GGA-PBEsol predicts that a two-dimensional structure of BiSb₅Se₃Te₆ (uniaxial strain of +0.75% parallel to the shortest primitive vector) has an E_vac − E_VBM of 5.0 eV.

PBEsol+D3 gives SrMg2Al (P4/mmm) a calculated E_g of 0.0 eV.

GGA-PBEsol predicts that AuGaNI (R3m) has a formation energy from the elements of 0.2 eV per atom.

r²SCAN gives 27R-carborundum (+2% equibiaxial strain in (0001)) an electron effective mass of 0.38 m_0. Experimentally, unstrained SiC (phase not stated) has an electron mass of 0.6 m_e.

GGA-PBEsol gives Pd₂Au₃Cu₂Si₃ (palladium gold copper silicide) (P2/m) (-0.8% [010] uniaxial strain) an average volume per atom of 15 Å³/atom.

r2SCAN+rVV10 predicts that a two-dimensional structure of Bi₂As₂SeTe₂S₃ (in the Bi₂Sb₂SeTe₂S₃ lattice) has a calculated smallest valence-to-conduction band gap at the same k-point of 0.946 eV.

GGA-PBEsol gives Mg₄OsN₄ (magnesium osmium nitride) (P4̄3m) an average volume per atom of 12 Å³/atom.

r²SCAN gives γ-titanium monoaluminide (P4/mmm) a D_calc of 3.870 g/cm³, a mean NN distance of 2.810 Å, a lattice parameter along the a axis of 2.810 Å, a c-axis length of 4.066 Å and a min. NN distance for Al of 2.810 Å. Experimentally, TiAl (tetragonal P4/mmm) has a = 2.831, c = 4.067 Å (phase in multiphase Ta-doped Ti-Al alloy, XRD Rietveld refinement). Experimentally, TiAl (γ, P4/mmm) has a density of 3.83 g/cm³.

PET-OMat-S (machine-learned potential) predicts that Pt2Ni2GeSi3 (P4mm) has an average volume per atom of 14 Å³/atom.

PET-OMat-S (machine-learned potential) gives Mn₂NiCuSb₂ (manganese nickel copper antimonide) (R3m) (+1.6% [0001] uniaxial strain) an average volume per atom of 18 Å³/atom.

GGA-PBE predicts that wurtzite InP (P63mc) has a lattice parameter along the a axis of 4.206 Å, a c-axis length of 6.901 Å, a D_calc of 4.580 g/cm³ and a mean NN distance of 2.577 Å. When InP (P63mc) is measured, a = 4.142, c = 6.801 Å (nanostructure, X-ray diffraction). When InP (zincblende, F-43m) is measured, the density is 4.8 g/cm³.

GFN1-xTB (tight binding) predicts that Ga₂Al₂P₃As (Cm) (+1.5% [001] uniaxial strain) has an energy relative to the unstrained structure of 1.523 meV atom⁻¹ and a uniaxial stress σ (positive in tension) of 1.454 GPa.

r2SCAN+rVV10 gives Co₂NiSi₆ (cobalt nickel silicide) (P3̄m1) (-0.5% equibiaxial strain in (0001)) a D(E) averaged from about 0.2 eV below to about 0.2 eV above E_F of 0.204 states/eV per atom.

GGA-PBE predicts that TiTaNb₅N₇ (titanium tantalum niobium nitride) (I4mm) (pressure: 8 GPa) has a D(E) averaged from about 0.4 eV below to about 0.4 eV above E_F of 0.436 states/eV per atom.

vdW-DF-C09 gives 3R-molybdenum(IV) sulfide (R3m) (pressure: 2 GPa) a lowest zone-center optical phonon frequency (negative if imaginary) of 291.3 cm⁻¹.

MACE-MPA-0 (machine-learned potential) gives Sn4S5Se3 (R3m) (-0.8% biaxial strain in the (0001) plane) an energy relative to the unstrained structure of 0.922 meV atom⁻¹ and a mean in-plane normal stress in the tension-positive convention of -0.714 GPa.

rev-vdW-DF2 predicts that NiAsSe₃ (C2/m) (-1.2% equibiaxial strain in (001)) has a first-shell As bond distance (max.) of 2.649 Å and a perpendicular strain ε_⊥ along the (001) normal of 2.269 %.

GGA-PBE predicts that Ni₂AsI (R3m) (remark: doubtful: it includes the strain energy of another functional's geometry) has a formation energy from the elements of 0.1 eV per atom.

GGA-PBEsol gives InGaPSb (Pmm2) (in the InGaAsSb lattice) a mean NN distance of 2.570 Å and a mean distance d_avg of the 4 nearest atoms from the P site of 2.558 Å.

GFN1-xTB (tight binding) predicts that willemite-II Si3N4 (I-43d) (remark: doubtful) has a harmonic mean of the directional hole effective masses of 2.251 m_0.

GGA-PBEsol gives strontium aluminum tantalate (Sr₂AlTaO₆) (P4/mmm) (uniaxial ε_[100] = +1%, ε_⊥ = 0) a mean NN distance of 2.082 Å, a shortest Sr–X distance (X in the first shell) of 2.582 Å and a first-shell Sr bond distance (max.) of 2.971 Å.

GGA-PBE gives NaTl-type NaIn a D(E) averaged from about 0.2 eV below to about 0.2 eV above E_F of 0.267 states/eV per atom, an avg. Fermi velocity v_F of 7.369 10⁵ m/s, an intraband plasma frequency ω_p (isotropic average) of 3.812 eV and a direction-averaged ρλ of 27.08 10⁻¹⁶ Ω m².

GGA-PBE gives germanium ditelluride (GeTe₂) (P4₂/mnm) a calculated E_g of 0.0 eV. In the lab, GeTe2 (amorphous) shows an optical gap of 0.85 eV (film, as-deposited, 100 nm thick, Tauc plot).

LDA gives MgZnF₄ (magnesium zinc fluoride) (Cmmm) (-2.25% equibiaxial strain in (001)) an average volume per atom of 10 Å³/atom.

GGA-PBEsol predicts that VWN2 (Pmn21) (+4.5% biaxial strain in the (001) plane, other dimensions held) has a D(E) averaged from about 0.2 eV below to about 0.2 eV above E_F of 0.710 states/eV per atom, an energy relative to the unstrained structure of 66.60 meV atom⁻¹ and a mean in-plane normal stress in the tension-positive convention of 19.53 GPa.

GGA-PBEsol predicts that CeOTe (F4̄3m) (remark: doubtful) has an electron effective mass of 4.67 m_0.

LDA gives γ′-Fe₄C a DOS at E_F of 1.188 states/eV per atom, a spin polarisation near the Fermi level of -81.02 % and a highest spin moment of any atom of 3.036 μ_B.

PET-OMAD-S+D3(BJ) (machine-learned potential) gives HfSnSSe₃ (P3m1) (remark: without LO-TO splitting) an ω_max(Γ) of 291 cm⁻¹.

rSCAN gives Pb₂ZrNbO₆ (lead zirconium niobium oxide) (R3m) a D(E) averaged from about 0.2 eV below to about 0.2 eV above E_F of 0.388 states/eV per atom.

MS2 predicts that InGaAsBi (Pmm2) (remark: doubtful: it includes the strain energy of another functional's geometry) has a formation energy from the elements of 0.0 eV per atom.

GGA-PBE gives Mn₃InSn intermetallic (Pnma) a highest spin moment of any atom of 3.000 μ_B.

GGA-PBE gives Li4NH (I41/a) (+2% biaxial strain in the (100) plane) a calculated E_g of 1.9 eV.